DFT (PBE) run on ordered Si0.5Ge0.25Sn0.25 [R3m], +1% uniaxial strain along [0001], other dimensions held finished: electronic DOS in a window of about ±0.2 eV centered on the Fermi energy = 0.066 states/eV per atom
DFT (r2SCAN) run on NiCuAl2 [Imm2] finished: electronic DOS in a window of about ±0.2 eV centered on the Fermi energy = 0.385 states/eV per atom, ⟨vF⟩ = 6.655 10⁵ m/s
DFT (PBEsol) run on Ta3As5 [Pmmm], at 4 GPa finished: electronic DOS in a window of about ±0.2 eV centered on the Fermi energy = 0.537 states/eV per atom
DFT (LDA) run on Ni2GaSb [Pmn21] finished: electronic DOS in a window of about ±0.2 eV centered on the Fermi energy = 0.318 states/eV per atom
DFT (PBEsol) run on Fe3Ge [Pm-3m] finished: electronic DOS in a window of about ±0.2 eV centered on the Fermi energy = 0.755 states/eV per atom, ⟨vF⟩ = 2.401 10⁵ m/s, largest atomic spin magnetic moment = 2.107 Bohr magnetons, ħω_p (directional average) = 3.612 eV, directionally averaged resistivity–mean free path product = 11.09 10⁻¹⁶ Ω m²; vs measured: ordered moment 2.2 μB (for Fe, magnetization and Mossbauer spectroscopy)
DFT (r2SCAN) run on L10 NiZn [P4/mmm], +1% biaxial strain in the (001) plane finished: electronic DOS in a window of about ±0.2 eV centered on the Fermi energy = 0.291 states/eV per atom, ⟨vF⟩ = 7.685 10⁵ m/s
RPBE run on WVSe2Te2, sheet, on the lattice of WMoSe2Te2 finished: electronic DOS in a window of about ±0.2 eV centered on the Fermi energy = 0.504 states/eV per atom
DFT (r2SCAN) run on rock-salt SiC [Fm-3m], +3% biaxial strain in the (001) plane finished: electronic DOS in a window of about ±0.2 eV centered on the Fermi energy = 0.139 states/eV per atom
DFT (LDA) run on titanium carbide [Fm-3m], on the lattice of ZrC finished: electronic DOS in a window of about ±0.2 eV centered on the Fermi energy = 0.186 states/eV per atom, ⟨vF⟩ = 5.109 10⁵ m/s
RPBE run on Pt3Al [Pm-3m], +3% uniaxial strain along [110] finished: electronic DOS in a window of about ±0.2 eV centered on the Fermi energy = 0.675 states/eV per atom, ⟨vF⟩ = 3.842 10⁵ m/s
DFT (PBEsol) run on Li2AuBi [Fm-3m] finished: electronic DOS in a window of about ±0.2 eV centered on the Fermi energy = 0.293 states/eV per atom, ⟨vF⟩ = 11.09 10⁵ m/s
DFT (PBEsol) run on Cr2Si [P-3m1], -2.4% biaxial strain in the (11-20) plane (remark: doubtful) finished: electronic DOS in a window of about ±0.2 eV centered on the Fermi energy = 0.944 states/eV per atom, spin polarization near EF = -21.50 %, largest atomic spin magnetic moment = 1.085 Bohr magnetons
DFT (PBE) run on dinickel silicide [Fm-3m] finished: electronic DOS in a window of about ±0.2 eV centered on the Fermi energy = 0.709 states/eV per atom, ⟨vF⟩ = 4.295 10⁵ m/s
r2SCAN+rVV10 run on TaW3Ag [Cm], -2% uniaxial strain along [001] (remark: doubtful: the average over energy may be far from the value at the Fermi level itself, and can even change the other way) finished: electronic DOS in a window of about ±0.2 eV centered on the Fermi energy = 0.624 states/eV per atom
r2SCAN+rVV10 run on Ti3CN2 [I4/mmm], on the lattice of Hf3CN2 finished: electronic DOS in a window of about ±0.2 eV centered on the Fermi energy = 0.435 states/eV per atom
PBE+D3(BJ) run on AgScOSe [Pmm2], at 2 GPa finished: electronic DOS in a window of about ±0.2 eV centered on the Fermi energy = 0.274 states/eV per atom